Computed values

Formula, Space group, System, Functional, Remark, Result, experiment
monoclinic Co2PtNiSi4, "Pm, monoclinic", -1.5% (001) biaxial strain, DFT (PBEsol), -, atomic volume 12 Å3/atom, -
Mn3Cr4O6F6, I-43m, -, PBE+U, -, largest local spin magnetic moment μ_spin 4.570 μ_B, -
rhombohedral GeBi2Sb2I2, "R-3m, rhombohedral", -0.8% (0001) biaxial strain, rev-vdW-DF2, -, atomic volume 33 Å3/atom, -
orthorhombic MgMnSn2H6, "Amm2, orthorhombic", -, DFT (PBE), -, DOS within ~0.2 eV of EF 0.237 states/eV per atom; spin polarization ratio near the Fermi energy -34.36 %, -
trigonal HgCd3S3Se, "P3m1, trigonal", -, DFT (PBEsol), -, hole effective mass mh* harmonically averaged over directions 0.137 mₑ, -
B3 BeSe, -, -, DFT-LDA, -, low-frequency dielectric constant 8, -
rhombohedral AgHF2, "R-3m, rhombohedral", -, r2SCAN+D4, -, atomic volume 14 Å3/atom, -
monoclinic Sc2InGaS6, "Cm, monoclinic", +2% (001) biaxial strain, DFT (PBEsol), -, computed band-gap energy 1.4 eV, -
orthorhombic MnCoP, "Pnma, orthorhombic", -, DFT-LDA, -, spin polarization ratio near the Fermi energy -10.76 %; largest local spin magnetic moment μ_spin 2.160 μ_B, -
monoclinic AgP2, "P2_1/c, monoclinic", -1% (001) biaxial strain, PET-MAD-S 1.6 (machine-learned potential), -, energy difference ΔE with respect to the unstrained lattice 1.144 meV atom⁻¹; average of the two in-plane principal stresses (tension taken as positive) -0.979 GPa, -
tetragonal BaHfZn2, "P4/mmm, tetragonal", uniaxial strain ε = -2% along [110], DFT (PBEsol), -, wavenumber of the lowest-lying optical phonon at the Brillouin zone centre (negative if imaginary) 62.44 cm^-1, -
orthorhombic PbSnSTe, "Pmm2, orthorhombic", +0.5% (001) biaxial strain, DFT (r2SCAN), -, energy difference ΔE with respect to the unstrained lattice 0.379 meV atom⁻¹; average of the two in-plane principal stresses (tension taken as positive) 0.407 GPa, -
rhombohedral ordered KCl0.5Br0.5, "R-3m, rhombohedral", "+1% (0001) biaxial strain, out-of-plane dimension fixed", DFT (r2SCAN), -, energy difference ΔE with respect to the unstrained lattice 0.555 meV atom⁻¹; average of the two in-plane principal stresses (tension taken as positive) 0.374 GPa, -
HfZrTi3N5, Imm2, -, PET-OMat-S (machine-learned potential), -, enthalpy of formation -1.8 eV per atom, -
face-centered cubic Pt, -, -, DFT (PBE), -, atomic volume 16 Å3/atom, volume 15.09 Å³/atom (diffraction)
monoclinic GeSi2N4, "Pm, monoclinic", "-3% (100) biaxial strain, out-of-plane dimension fixed", GFN1-xTB (tight binding), -, electron effective mass 0.85 mₑ, -
tetragonal Ca2BiTaO6, "P4/mmm, tetragonal", -, DFT (PBE), -, enthalpy of formation -2.2 eV per atom, -
trigonal VMoN2, "P-3m1, trigonal", "+2.4% (0001) biaxial strain, out-of-plane dimension fixed", DFT (PBEsol), -, computed band-gap energy 0.0 eV, -
monoclinic TaNbO5, "P2_1/m, monoclinic", "+1.12% shear, axes [100] and [010]", DFT (PBEsol), -, mean NN distance 1.888 angstrom; minimum first-shell distance around Ta 1.875 angstrom; distance from Ta to its farthest first-shell neighbor 2.194 angstrom, -
B20 CrSi, -, uniaxial strain ε = +1.5% along [111], CHGNet 0.3.0 (machine-learned potential), -, atomic volume 12 Å3/atom, unstrained CrSi (P213): volume 12.33 Å³/atom (diffraction)
HfZrTi2N4, Pmmm, +0.8% biaxial strain in the (010) plane, MACE-MPA-0 (machine-learned potential), without LO-TO splitting, maximum zone-center phonon frequency (no LO-TO splitting) 555 cm^-1, -
hexagonal WSeTe, "P-6m2, hexagonal", +3% (0001) biaxial strain, rev-vdW-DF2, -, atomic volume 24 Å3/atom, -
hexagonal PbGe3, "P-6m2, hexagonal", -, RPBE, -, computed band-gap energy 0.0 eV, -
AlB2-type YB2, -, +0.8% (0001) biaxial strain, PET-OMat-S (machine-learned potential), without LO-TO splitting, maximum zone-center phonon frequency (no LO-TO splitting) 591 cm^-1, -